Measurements on SiO2 (quartz, P3121) at ambient pressure find a bulk modulus of 37 GPa (adiabatic). With DFT-PBEsol, we obtain for low quartz (silica) (pressure: 4.5 GPa) a bulk modulus B0 of 56 GPa.
Calculations on Ag3GaP2O8 (space group C2/m, no. 12) with r2SCANh yield a computed bandgap energy of 2.88 eV.
With B3LYP+SOC, we obtain for Cd2Sn2AsSb3 (space group C2) (+1.5% uniaxial strain along [100]) (remark: doubtful: the k-points may have missed a band edge, or a crossing of bands) a computed bandgap energy of 0.38 eV.
With DFT-r2SCAN, we obtain for SrNi2B2N (space group I4/mmm, no. 139) (remark: doubtful: two programs disagree under PBEsol) a c-axis resistivity–mean free path product of 12.28 10⁻¹⁶ Ω m².
With PET-OMAD-S+D3(BJ) (machine-learned potential), we obtain for MgGaAlSe3Te (space group P1, no. 1) a mean atomic volume of 25.3 Å^3/atom.
Experiment gives HfO2 (phase not stated) a band gap of 5.6 eV. Calculations on t-hafnium oxide with DFT-HSE06 yield a computed bandgap energy of 6.36 eV.
With PET-OMat-S (machine-learned potential), we obtain for V2Pd8NiRu (space group C2/m, no. 12) (uniaxial strain ∥ [010]: +1.6%) a strain energy of 1.842 meV per atom and a tension-positive uniaxial stress of 2.514 GPa.
With PET-OMat-S (machine-learned potential), we obtain for TiBiSe2 (space group P-6m2) a mean atomic volume of 24.7 Å^3/atom.
Calculations on Sc2S3 (space group C2/m) with DFT-r2SCAN yield an elastic-constant Debye temperature TD of 458.7 K.
Calculations on ordered KIn0.5Ga0.5S2 (space group I-4, no. 82) with DFT-HSE06 yield a computed bandgap energy of 3.32 eV.
Calculations on Ba2V2Se2OF2 (space group I4/mmm, no. 139) (uniaxial strain ∥ [100]: +0.75%) with DFT-r2SCAN (remark: not the ground state) yield a unit cell dimension c of 18.93 angstrom, a crystallographic density Dx of 5.585 g/cc, an average nearest-neighbor distance ⟨dNN⟩ of 2.496 angstrom, a shortest F–neighbor distance in the first coordination shell of 2.635 angstrom, a largest F–ligand distance in the first coordination shell of 3.040 angstrom and a mean transverse strain ε_trans of -0.252 %.
Calculations on Ag2HPS4 (space group P1, no. 1) with TASK yield a computed bandgap energy of 2.61 eV.
Experimentally, unstrained BP (zinc blende, F-43m) has a highest zone-centre phonon of 794 cm⁻¹ (300 K, Raman scattering). Calculations on zincblende boron phosphide (sheared by +3% between the [110] and [001] axes) with AM05 (remark: without LO-TO splitting) yield a highest-frequency Γ mode without LO–TO splitting of 842 cm⁻¹.
With HSE03, we obtain for MnFe2Si3 (space group Cmmm, no. 65) a mean density of states in a window of roughly ±0.2 eV centred on EF of 0.382 states/eV per atom, a spin polarization P close to the Fermi level of 5.56 % and a largest atomic spin magnetic moment of 3.120 μB.
Calculations on Li2TeIBr5 (space group Cm) (+1% uniaxial strain along [100]) with PBEsol+D3(BJ) yield a computed smallest valence-to-conduction band gap at the same k-point of 1.741 eV.
With DFT-PBEsol, we obtain for SrPt2GaAl (space group I-4m2, no. 119) a C33 of 146.1 GPa, a C44 of 38.69 GPa, an isotropically averaged Drude plasma energy of 5.878 eV, a basal-plane Drude plasma energy ħω_p of 6.405 eV, a Drude plasma frequency for light polarized along c of 4.647 eV and a product of resistivity and electron mean free path, averaged over directions of 11.03 10⁻¹⁶ Ω m².